Computed values

We ran DFT-PBE on MgCu2-type DyAl2 (remark: not the ground state) and found that its mass density is 5.845 g/cm³, its mean nearest-neighbour distance is 2.952 Å, its a-axis lattice constant is 7.895 Å and its average nearest-neighbor distance at the 16-coordinate Dy site is 3.309 Å. As measured, it has a density of 5.965 g/cm³ (X-ray density) and a = 7.842 Å (powder XRD). We ran DFT (LDA) on Fe in #225 and found that its mass density is 9.635 g/cm³, its mean nearest-neighbour distance is 2.388 Å, its a-axis lattice constant is 3.377 Å and its minimum distance from Fe to any other atom is 2.388 Å. Experimentally, Fe (cubic) has a density of 7874 kg/m³ (298 K). When Ir3NiGe2Si2 in #6 is calculated with DFT-PBEsol, the mass density is 12.15 g/cm³, the mean nearest-neighbour distance is 2.390 Å, the a-axis lattice constant is 5.445 Å, the lattice constant b is 3.419 Å, the lattice parameter c is 6.140 Å and the angle β between the conventional lattice vectors a and c is 90.03 degrees. When TaSiC2 in #156 is calculated with DFT-PBE, the mass density is 7.825 g/cm³, the mean nearest-neighbour distance is 1.974 Å, the a-axis lattice constant is 3.224 Å, the lattice parameter c is 16.48 Å and the average nearest-neighbor distance at the 4-coordinate Ta site is 2.074 Å. We ran DFT-PBEsol on FeCoPdNi in #47 and found that its mass density is 9.867 g/cm³, its mean nearest-neighbour distance is 2.525 Å, its a-axis lattice constant is 3.561 Å, its lattice constant b is 3.582 Å, its lattice parameter c is 3.693 Å and its average nearest-neighbor distance at the 12-coordinate Pd site is 2.554 Å. We ran DFT-PBE on Fe2GaB2 in #65 and found that its mass density is 7.169 g/cm³, its mean nearest-neighbour distance is 2.017 Å, its a-axis lattice constant is 2.940 Å, its lattice constant b is 11.07 Å, its lattice parameter c is 2.889 Å and its average nearest-neighbor distance at the 2-coordinate Ga site is 2.306 Å. We ran DFT-PBEsol on CuInCl4 in R-3m and found that its mass density is 4.028 g/cm³, its mean nearest-neighbour distance is 2.234 Å, its a-axis lattice constant is 5.234 Å and its mean first-shell distance at the Cl site is 2.857 Å. We ran DFT-PBEsol on MnCoS2 in #166 and found that its mass density is 5.479 g/cm³, its mean nearest-neighbour distance is 2.347 Å, its a-axis lattice constant is 3.421 Å, its lattice parameter c is 15.97 Å and its average nearest-neighbor distance at the 6-coordinate Mn site is 2.459 Å. We ran PBE+D3(BJ) on As2YB3N6 in P3m1 and found that its mass density is 4.198 g/cm³, its mean nearest-neighbour distance is 1.779 Å, its a-axis lattice constant is 2.729 Å, its lattice parameter c is 21.79 Å and its average nearest-neighbor distance at the 3-coordinate Y site is 2.093 Å. We ran DFT-PBE on ZnTe in F-43m (-1% biaxial strain in the (001) plane) and found that its mass density is 5.482 g/cm³, its mean nearest-neighbour distance is 2.668 Å, its min. Zn–1NN distance is 2.668 Å, its longest Zn–neighbour distance in the first coordination sphere is 2.668 Å and its strain along the (001) plane normal is 1.071 %. Experiment gives unstrained ZnTe (F-43m) a density of 5.636 g/cm³ (300 K). When Co in #225 is calculated with DFT-PBEsol (remark: doubtful), the mass density is 9.416 g/cm³. In experiments on Co (Fm-3m), the density is 8.7 g/cm³ (α, fcc, high-temperature phase). We ran DFT-PBEsol on AuScZr2O6 in #25 and found that its mass density is 6.152 g/cm³, its mean nearest-neighbour distance is 2.012 Å, its a-axis lattice constant is 3.994 Å, its lattice constant b is 8.644 Å, its lattice parameter c is 4.068 Å and its average nearest-neighbor distance at the 6-coordinate Sc site is 2.365 Å. We ran DFT (LDA) on ordered ZnS0.6Te0.4 in #139 and found that its mass density is 6.012 g/cm³, its mean nearest-neighbour distance is 2.442 Å, its a-axis lattice constant is 3.661 Å, its lattice parameter c is 27.95 Å and its average nearest-neighbor distance at the 6-coordinate Zn site is 2.656 Å. We ran DFT-PBEsol on Ba2CdHgO4 in #31 and found that its mass density is 7.848 g/cm³, its mean nearest-neighbour distance is 2.344 Å, its a-axis lattice constant is 3.639 Å, its lattice constant b is 6.220 Å, its lattice parameter c is 12.18 Å and its mean first-shell distance at the O site is 2.245 Å. When ordered AlAs0.6Sb0.4 in #44 is calculated with DFT-PBE, the mass density is 3.843 g/cm³, the mean nearest-neighbour distance is 2.522 Å, the a-axis lattice constant is 4.197 Å, the lattice constant b is 21.02 Å, the lattice parameter c is 5.908 Å and the average nearest-neighbor distance at the 4-coordinate Al site is 2.571 Å. When CdS in #186 is calculated with DFT-PBE, the mass density is 4.584 g/cm³, the mean nearest-neighbour distance is 2.570 Å, the a-axis lattice constant is 4.201 Å, the lattice parameter c is 13.70 Å and the average nearest-neighbor distance at the 4-coordinate Cd site is 2.571 Å. In experiments on CdS (greenockite, P63mc), the density is 4.9 g/cm³ (298 K, specific gravity).